rVV10 run on Y3H3I2ClBr3 in Cm finished: hole effective mass mh* harmonically averaged over directions = 1.890 m0, modulus of rigidity (Hill average) = 16.32 GPa, Hill Young's modulus EH = 41.16 GPa, νH = 0.261
OFR2 run on rhombohedral Mg2Cd3S3Se2 in R3m finished: average electron effective mass = 0.17 m0
WC run on blue gold (AuIn2) finished: electronic DOS in a window of about ±0.4 eV centered on the Fermi energy = 0.336 states/eV per atom
MACE-MPA-0 (machine-learned potential) run on tetragonal Ca4BiTeSBr in I-4m2 finished: transverse elastic wave velocity in the polycrystal = 2.327 km/s, Debye temperature derived from elastic moduli = 246.3 K
PET-OMat-S (machine-learned potential) run on monoclinic Fe2AuC in C2/m finished: mean atomic volume = 11.6 A^3/atom
PBEsol+D3 run on Cs2CdO2 in I4/mmm finished: formation energy from the elements = -1.31 eV atom⁻¹
DFT-PBEsol run on cubic Fr2RbBiF6 in Fm-3m finished: average electron effective mass = 1.06 m0
PET-MAD-S 1.6 (machine-learned potential) run on cubic Zn2Si in Fm-3m, -2% (001) biaxial strain finished: lowest q = 0 optical phonon frequency ν_opt (minus sign if imaginary) = 120.7 cm^-1
PET-OMat-S (machine-learned potential) run on TaMo2CN2 in Cm finished: mean atomic volume = 10.5 A^3/atom
DFT-PBEsol run on orthorhombic Rb4Br2IClF4 in Amm2 finished: K0 = 19 GPa
DFT-HSE06 run on orthorhombic HgZn3Te4 in Pmm2 finished: lattice parameter a = 4.412 Å, b lattice parameter = 8.832 Å, c lattice constant = 6.256 Å, mass density = 6.179 g/cm^3, mean NN distance = 2.683 Å, average distance from Zn to its 4 nearest neighbors = 2.670 Å
DFT-r2SCAN run on monoclinic HfWS2Se2 in C2/m (remark: doubtful: it includes the strain energy of another functional's geometry) finished: formation energy from the elements = -0.99 eV atom⁻¹
BEEF-vdW run on trigonal Zr3HfAl8 in P3m1 finished: mean atomic volume = 17.6 A^3/atom
HSE12s run on rhombohedral Cd2Fe3Si in R-3m finished: lowest q = 0 optical phonon frequency ν_opt (minus sign if imaginary) = 102.6 cm^-1
optB88-vdW run on monoclinic BiIn2ScTe6 in Cm (remark: doubtful: it includes the strain energy of another functional's geometry) finished: formation energy from the elements = -0.48 eV atom⁻¹
r2SCAN+rVV10 run on hexagonal SnZnSe2 in P6_3mc finished: lowest q = 0 optical phonon frequency ν_opt (minus sign if imaginary) = 23.81 cm^-1
DFT-r2SCAN run on trigonal Zn4SSe3 in P3m1 finished: mean atomic volume = 21.9 A^3/atom
HSEsol+SOC run on tetragonal BaRuNiAs2 in I-4m2 finished: electronic DOS in a window of about ±0.2 eV centered on the Fermi energy = 0.445 states/eV per atom
rigid-ion Morse (force field) run on LiNbO3-type MgTiO3 in R3c (remark: without LO-TO splitting) finished: top zone-centre optical mode = 822 cm^-1; vs expt.: MgTiO3 (R-3): highest zone-centre phonon = 714 cm⁻¹ (powder, 293 K, Raman spectroscopy)
DFT-PBEsol run on cubic LiNbIrTl in F-43m finished: hole effective mass mh* harmonically averaged over directions = 0.263 m0, modulus of rigidity (Hill average) = 58.99 GPa, Hill Young's modulus EH = 158.3 GPa, single-crystal elastic constant C11 = 213.9 GPa, single-crystal elastic constant C12 = 143.3 GPa
DFT-HSE06 run on orthorhombic MnPt2 in Immm, in the unit cell of VPt2 (remark: without LO-TO splitting) finished: top zone-centre optical mode = 240 cm^-1
r2SCAN+SOC run on monoclinic MgAg2SnSSe3 in Cm finished: mean atomic volume = 26.4 A^3/atom
SOGGA run on rhombohedral CsRb2LuI6 in R3 finished: modulus of rigidity (Hill average) = 2.80 GPa, Hill Young's modulus EH = 7.63 GPa, single-crystal elastic constant C11 = 15.71 GPa, single-crystal elastic constant C12 = 10.74 GPa, single-crystal elastic constant C13 = 7.71 GPa
rigid-ion Morse (force field) run on Ba2GeO4 in Pnma finished: ω_max(Γ) of the simulation cell = 890.5 cm^-1